Simulation summary

| crystal | space group | observed | theory | remark | volume [Å³/atom] |
|---|---|---|---|---|---|
| IrCoSb2P2 | Pc | - | HSE06 | - | 17 |
| NaSbS2 | C2/m | NaSbS2 (P-1): volume 23.95 Å³/atom (diffraction) | optB88-vdW | - | 23 |
| Sn3Ni2IrLa3 | P-62m | - | PBEsol | - | 22 |
| Cs3AgO | P63/mmc | - | vdW-DF-cx | - | 37 |
| SnAg2 | I4/mmm | - | PET-OMat-S (machine-learned potential) | - | 20 |
| CsCuF3 | I4/mcm | - | PBEsol | - | 16 |
| InGa3AsBiSb2 | Fmm2 | - | PBEsol | - | 29 |
| Hf4C2AsSe | P-6m2 | - | r2SCAN | - | 16 |
| Mg3Au2In2Ge2 | Cm | - | MACE-MPA-0 (machine-learned potential) | - | 21 |
| CuAg3O4 | Fmmm | - | r2SCAN | - | 14 |
| K2SiAs2 | Ibam | - | r2SCAN | - | 30 |
| Bi4Ti | P4/mcc | - | PET-OMat-S (machine-learned potential) | doubtful: it relaxed to a cell whose proportions differ from the given one's by over 8% | 31 |
| BiCa2S | R-3m | - | PET-OMat-S (machine-learned potential) | - | 28 |
| Cu2CoAl2 | Fmmm | - | PBEsol | - | 12 |
| PdCu2Sn4 | R-3m | - | LDA | - | 20 |
| Fe2ErSi2 | I4/mmm | - | MACE-MPA-0 (machine-learned potential) | - | 15 |